Q: What does PET-OMat-S (machine-learned potential) give for cobalt digermanide (space group I4/mcm)?
A: The formation energy per atom is -0.13 eV per atom.

Task: estimate the DFT (PBEsol) result for AlCdCsP2 (space group C2/m).
Answer: formation energy per atom -0.38 eV per atom

Task: estimate the HSE06 hybrid DFT result for InGaO3 (space group P2/m) (remark: doubtful: it includes the strain energy of another functional's geometry).
Answer: formation energy per atom -1.60 eV per atom

Q: What does r2SCAN meta-GGA give for B2 TiRu (space group Pm-3m)?
A: The formation energy per atom is -0.85 eV per atom.
Experimentally, it has a formation enthalpy of -154 kJ/mol (calorimetry).

Q: What does DFT (PBEsol) give for WMo3Ta4 (space group P4/mmm)?
A: The formation energy per atom is -0.17 eV per atom.

Q: What does r2SCAN meta-GGA give for CdC2N2S2 (space group C2/c)?
A: The formation energy per atom is 0.02 eV per atom.
When CdC2N2S2 (phase not stated) is measured, the formation enthalpy is 12.43 kcal/mol (298 K).

Task: estimate the WC result for Ga2Cd (space group I4/mmm) (remark: doubtful: it includes the strain energy of another functional's geometry).
Answer: formation energy per atom 0.04 eV per atom

Task: estimate the DFT-LDA result for Pb2Li2Se3 (space group C2/m).
Answer: formation energy per atom -0.81 eV per atom

Task: estimate the DFT (PBEsol) result for Eu2Au4AgSn3 (space group P-4m2).
Answer: formation energy per atom -0.54 eV per atom

Q: What does SevenNet-0 (machine-learned potential) give for Cu3MoS4 (space group Imm2)?
A: The formation energy per atom is -0.33 eV per atom.

Q: What does DFT (PBEsol) give for Zn4Be3Se3Te4 (space group R3m)?
A: The formation energy per atom is -0.49 eV per atom.

Task: estimate the DFT (PBEsol) result for Ta2BaS6 (space group C2/m).
Answer: formation energy per atom -1.14 eV per atom

Q: What does SevenNet-l3i5 (machine-learned potential) give for AgCaSe2 (space group P4/mmm)?
A: The formation energy per atom is -0.95 eV per atom.

Q: What does PET-OMat-S (machine-learned potential) give for Mg3GeS2Se2 (space group Cmmm)?
A: The formation energy per atom is -1.01 eV per atom.

Q: What does HSE06 hybrid DFT give for La4AsTe7 (space group P-4m2)?
A: The formation energy per atom is -1.57 eV per atom.

Task: estimate the HSE06 hybrid DFT result for CoFe3Hf4 (space group P4/mmm) (remark: doubtful: the cell isn't fully relaxed).
Answer: formation energy per atom -0.10 eV per atom